1. BiO4Y (P4/nbm): r2SCAN+rVV10 magnetic moment per atom 0.00 μB per atom
2. LaRh3B2 (C2/m): r2SCAN formation energy per atom -0.54 eV atom⁻¹
3. AsTeTi (Immm): r2SCAN+rVV10 average volume per atom 20.1 Å³ per atom; vs observed: volume 20.00 Å³/atom (153 K, diffraction)
4. Al2O3: α-Al2O3 with 1 C, 2 O and 2 H added, and 1 Al removed, in charge state −1, structure e7ac86: r2SCAN energy difference ΔE with respect to the starting configuration -2.94 eV